With PBE+D3(BJ), we obtain for tetradymite-type Sb$_2$SeTe$_2$ (+1.5% shear strain between [11-20] and [0001]) a mean distance to the nearest neighbour of 2.982 Å, a shortest distance from Te to its first shell of neighbours of 2.981 Å and a longest distance from Te to its first shell of neighbours of 2.989 Å. With MACE-MPA-0 (machine-learned potential), we obtain for GePtRuSi [Pmn2$_1$] (remark: doubtful: it relaxed to a cell whose proportions differ from the given one's by over 8%) a lowest optical phonon at the zone centre (negative if imaginary) of 75.84 cm⁻¹. With PBE, we obtain for Ba$_3$O$_9$Ti$_2$Zr [Amm2] a volume of 14.2 Å³ per atom. Calculations on GeTa₃C₃Sn [R3m] with PET-OMAD-S (machine-learned potential) (remark: without LO-TO splitting) yield a highest zone-center phonon of 716 cm⁻¹. With PBEsol, we obtain for tetragonal molybdenum dioxide (started as P21/c) a magnetic moment of 0.59 μB per atom. With AM05, we obtain for dolomite C$_2$CaMgO$_6$ [R$\bar{3}$] a theoretical smallest direct gap of 5.465 eV. Calculations on Hg2TeS [Fmmm] (at 4 GPa) with optB86b-vdW yield a density of states within about 0.2 eV of the Fermi level of 0.463 states/eV per atom. With MS2, we obtain for FeRu [Pm-3m] a density of states within about 0.2 eV of the Fermi level of 0.983 states/eV per atom, a mean Fermi velocity of 4.892 10⁵ m/s, a spin polarisation near the Fermi level of -19.01 % and a largest spin moment on one atom of 2.259 μB. Calculations on ordered Cd$_{0.5}$Mg$_{0.5}$S$_{0.5}$Se$_{0.5}$ [R3m] with MACE-MPA-0+D3(BJ) (machine-learned potential) (remark: without LO-TO splitting) yield a highest zone-center phonon of 331 cm⁻¹. With LDA, we obtain for cubic Cu2Se [Fm-3m] a volume of 15.1 Å³ per atom. Experiment gives Cu2Se (F-43m) a volume of 16.60 Å³/atom (diffraction). Calculations on NbSe$_5$Ta [Pm] with PBEsol yield a density of states within about 0.2 eV of the Fermi level of 0.609 states/eV per atom. With PBE, we obtain for tetrataenite (FeNi) a density of states within about 0.2 eV of the Fermi level of 0.633 states/eV per atom, a mean Fermi velocity of 4.852 10⁵ m/s, a spin polarisation near the Fermi level of -51.35 % and a largest spin moment on one atom of 2.827 μB. As measured, Fe0.5Ni0.5 (alloy, Fm-3m) has an ordered moment of 2.54 μB (single crystal, for Fe, 300 K, disordered, neutron scattering). Calculations on ordered Hf$_{0.5}$Zr$_{0.5}$O$_2$ [P$\bar{3}$m1] (+2.25% shear strain between [1-100] and [11-20]) with PET-OMat-S+D3(BJ) (machine-learned potential) yield an energy relative to the unstrained cell of 2.963 meV/atom and a shear stress of 3.087 GPa. With rVV10, we obtain for I$_2$SSi [C2/m] a formation energy of -0.24 eV per atom. With PBEsol, we obtain for Ag3In3SnSb [Pmm2] (+2.4% uniaxial strain along [010]) a longest distance from Ag to its first shell of neighbours of 3.191 Å and a mean transverse strain of -0.823 %. With r2SCAN, we obtain for ferroelectric LiTaO3 [R3c] (remark: without LO-TO splitting) a highest zone-center phonon of 917 cm⁻¹. With r2SCAN, we obtain for AlN [F-43m] (+1.6% biaxial strain in the (001) plane) a static dielectric constant of 8.2. Experiment gives AlN (F-43m) a static permittivity of 8.07 (film, from the ellipsometric dielectric function). With PBEsol, we obtain for R-phase BFO (at 2.5 GPa) a largest spin moment on one atom of 3.672 μB. In experiments on BiFeO3 (R3c) at ambient pressure, the ordered moment is 3.75 μB (for Fe). Calculations on Ti2Si3C3Sn2 [R3m] with SevenNet-0 (machine-learned potential) yield a formation energy of 0.26 eV per atom. With PBEsol, we obtain for La$_3$NbO$_{14}$TaY$_3$ [P1] (+1.6% biaxial strain in the (001) plane, other dimensions held) a mean distance to the nearest neighbour of 2.112 Å, a shortest distance from O to its first shell of neighbours of 1.947 Å and a longest distance from O to its first shell of neighbours of 2.484 Å. With r2SCAN, we obtain for GeBiSbTe₄ [C2/m, no. 12] ((010)-plane biaxial strain: -1%) a longest distance from Ge to its first shell of neighbours of 2.992 Å and a strain normal to the (010) plane of 0.896 %. Calculations on CLi$_2$Mg$_2$S [P4mm] with PET-MAD-S 1.6 (machine-learned potential) yield a lowest optical phonon at the zone centre (negative if imaginary) of -144.6 cm⁻¹. With r2SCAN, we obtain for FeSi-type RuSi [P213] (remark: without LO-TO splitting) a highest zone-center phonon of 447 cm⁻¹. Calculations on CuAl2 [I4/mmm] with WC yield a density of states within about 0.2 eV of the Fermi level of 0.345 states/eV per atom and a mean Fermi velocity of 11.52 10⁵ m/s. With LDA, we obtain for In2CH2 [I-4m2] (on the lattice of Y2CH2) a theoretical smallest direct gap of 0.805 eV. Calculations on C$_2$TaZr [P4/mmm] with PBEsol yield a density of states within about 0.2 eV of the Fermi level of 0.285 states/eV per atom and a mean Fermi velocity of 7.519 10⁵ m/s. Calculations on trinickel silicide [Pm$\bar{3}$m] (+1% biaxial strain in the (001) plane) with AM05 (remark: doubtful) yield a density of states within about 0.2 eV of the Fermi level of 0.462 states/eV per atom. Calculations on KBiHf2O6 [P4/mmm] with r2SCAN yield a lattice constant a of 4.085 Å, a lattice constant c of 8.183 Å, a density of 8.525 g/cm³ and a mean distance to the nearest neighbour of 2.201 Å. With PBEsol, we obtain for GST-225 [Cm] (+2.4% uniaxial strain along [001], other dimensions held) a mean distance to the nearest neighbour of 2.847 Å, a shortest distance from Te to its first shell of neighbours of 2.735 Å and a longest distance from Te to its first shell of neighbours of 3.299 Å. Calculations on FHfN [F$\bar{4}$3m] (-2.4% uniaxial strain along [111]) with LDA yield a volume of 10.8 Å³ per atom. Calculations on cubic cesium lead tribromide (+1.8% shear strain between [110] and [001]) with HSE06@PBE yield a theoretical band gap of 1.92 eV. Calculations on GeHfSiTa [Pmn2$_1$] with r2SCAN yield a density of states within about 0.2 eV of the Fermi level of 0.482 states/eV per atom.